Computed values

Q: What does PET-MAD-S 1.6 (machine-learned potential) give for HfZr2TiN4 (Cmme)?
A: The bulk elastic modulus is 220 GPa.

Task: estimate the PBE result for a sheet of HfSe2 (+1.6% uniaxial strain in its plane, at right angles to a shortest lattice vector).
Answer: lowest optical phonon frequency at Γ (imaginary shown as negative) 90.01 1/cm

Q: What does AM05 give for Ca2HfZrO6 (Fm-3m) (remark: doubtful: it includes the strain energy of another functional's geometry)?
A: The ΔH_f is -3.14 eV/atom.

In experiments on unstrained SiO2 (P42/mnm), the optical gap is 8.75 eV (single crystal, 290 K, optical absorption threshold).
Task: estimate the GLLB-SC result for orthorhombic tridymite (SiO2) (C2221) (+2.4% uniaxial strain along [100], other dimensions held).
Answer: theoretical minimum direct energy gap 9.885 eV

Q: What does rVV10 give for NaCl-type lanthanum monotelluride?
A: The DOS within ~0.2 eV of E_F is 0.773 states/eV per atom and the Fermi-surface average of v_F is 5.799 10⁵ m/s.

Q: What does RPBE give for BaPbTiSnO6 (P4/nmm) (remark: doubtful: it includes the strain energy of another functional's geometry)?
A: The ΔE relative to the F-43m configuration is 0.376 meV/atom.

Task: estimate the LDA result for a sheet of Zr2WSnSe8.
Answer: work function Φ 5.43 eV

Task: estimate the PBE result for Dy2CoC4 (Ibam).
Answer: cell volume per atom 12.9 A^3/atom

Task: estimate the PBEsol result for a sheet of VSn3S8 (remark: doubtful).
Answer: lattice parameter a 7.172 Å, average nearest-neighbor distance 2.456 Å and thickness excluding van der Waals radii 2.999 Å

Q: What does PBE give for FeCo2NiB2 (Cm)?
A: The shortest Ni–neighbor distance in the first coordination shell is 2.125 Å and the largest Ni–ligand distance in the first coordination shell is 2.690 Å.

Task: estimate the PET-OMat-S (machine-learned potential) result for In3Ga2Sb4As (Imm2).
Answer: Voigt–Reuss–Hill shear modulus 21.58 GPa, polycrystalline Young's modulus (Hill) 54.99 GPa, Poisson's ratio from the Hill-averaged bulk and shear moduli 0.274, empirical Vickers hardness estimate 3.258 GPa, longitudinal sound velocity v_l (polycrystalline) 3.602 km/s and aggregate shear-wave velocity V_S 2.009 km/s

Q: What does PBE give for LaYGa2O6 (P4/mmm) (at 6 GPa)?
A: The lattice parameter a is 5.429 Å, the lattice constant c is 3.830 Å, the mass per unit volume is 6.813 g/cm³, the average nearest-neighbor distance is 2.074 Å, the shortest Ga–neighbor distance in the first coordination shell is 1.915 Å and the largest Ga–ligand distance in the first coordination shell is 1.920 Å.

Q: What does PBEsol give for spinel zinc gallate (Fd-3m) ([111] axis strained uniaxially by +2%)?
A: The cell volume per atom is 10.5 A^3/atom.

Task: estimate the WC result for Cs2AgTlCl6 (P4/mmm).
Answer: DOS within ~0.2 eV of E_F 0.134 states/eV per atom

Q: What does r²SCAN+rVV10 give for H2SeO4 (P2_12_12_1) ([010] axis strained uniaxially by -0.5%)?
A: The m_e* is 0.61 m0.

Task: estimate the LDA result for Al3NPAs (P3m1) (-1.2% uniaxial strain along [0001]).
Answer: E_strained − E_unstrained 1.551 meV/atom and uniaxial stress (+ tensile, − compressive) -2.378 GPa

Q: What does LDA give for InSbSe3 (R3m)?
A: The ΔH_f is -0.42 eV/atom.

Experimentally, GeTe (R3m) has an optical gap of 0.5 eV.
Q: What does PBE0 give for cubic germanium monotelluride?
A: The theoretical E_g is 0.98 eV.

Q: What does PBE give for beta-cuprous chloride ([1-100] axis strained uniaxially by +1.6%)?
A: The lowest optical phonon frequency at Γ (imaginary shown as negative) is 34.90 1/cm.

Q: What does PBE give for Hf2CSi (R-3m) (at 8 GPa)?
A: The cell volume per atom is 14.9 A^3/atom.

Task: estimate the PBEsol result for Heusler Co2MnGa (Fm-3m).
Answer: DOS within ~0.2 eV of E_F 0.546 states/eV per atom, Fermi-surface average of v_F 2.048 10⁵ m/s, spin polarization P close to the Fermi level 75.80 %, Voigt–Reuss–Hill shear modulus 94.56 GPa, polycrystalline Young's modulus (Hill) 248.4 GPa and C11 279.2 GPa

Task: estimate the PET-MAD-S 1.6 (machine-learned potential) result for a sheet of bismuth iodide.
Answer: lowest optical phonon frequency at Γ (imaginary shown as negative) 30.94 1/cm

As measured, unstrained TiS2 (P-3m1) has a volume of 18.96 Å³/atom (diffraction).
Q: What does LDA give for titanium(IV) sulfide (P-3m1) (biaxial ε_∥ = +3%, (0001) plane)?
A: The cell volume per atom is 18.2 A^3/atom.

Q: What does PBEsol give for SrTi2ZrO6 (P4/mmm)?
A: The DOS within ~0.2 eV of E_F is 0.482 states/eV per atom.

Q: What does PBEsol give for HfSi3O8 (Fmm2) (at 3 GPa)?
A: The theoretical E_g is 4.98 eV.

Q: What does PBEsol give for Cu2ZnSnS3Se (P1) ([010] axis strained uniaxially by +3.6%)?
A: The cell volume per atom is 20.4 A^3/atom.

Task: estimate the PBEsol result for WTcO6 (P4/mmm).
Answer: DOS within ~0.2 eV of E_F 0.189 states/eV per atom

Q: What does GW (G0W0@PBE) give for Sn2Ge2SeTe3 (Pm) ([100] axis strained uniaxially by -0.75%)?
A: The theoretical minimum direct energy gap is 0.575 eV.

Q: What does r2SCAN give for HfGeSiO6 (P2) (remark: doubtful)?
A: The hole effective mass (harmonic mean over directions) is 2.578 m0.

Q: What does PBE give for Nb7Ni6 (R-3m) (biaxial ε_∥ = +3%, (0001) plane)?
A: The lattice parameter a is 5.075 Å, the lattice constant c is 26.32 Å, the mass per unit volume is 8.508 g/cm³, the average nearest-neighbor distance is 2.573 Å, the shortest Nb–neighbor distance in the first coordination shell is 2.537 Å and the largest Nb–ligand distance in the first coordination shell is 3.216 Å.

Q: What does LDA give for BaSrHfZrO6 (Pmmm) (remark: doubtful: it includes the strain energy of another functional's geometry)?
A: The ΔH_f is -3.73 eV/atom.

Q: What does PBEsol give for ordered Ge0.5Si0.5O2 (C2) (remark: without LO-TO splitting)?
A: The ω_max(Γ) is 1127 1/cm.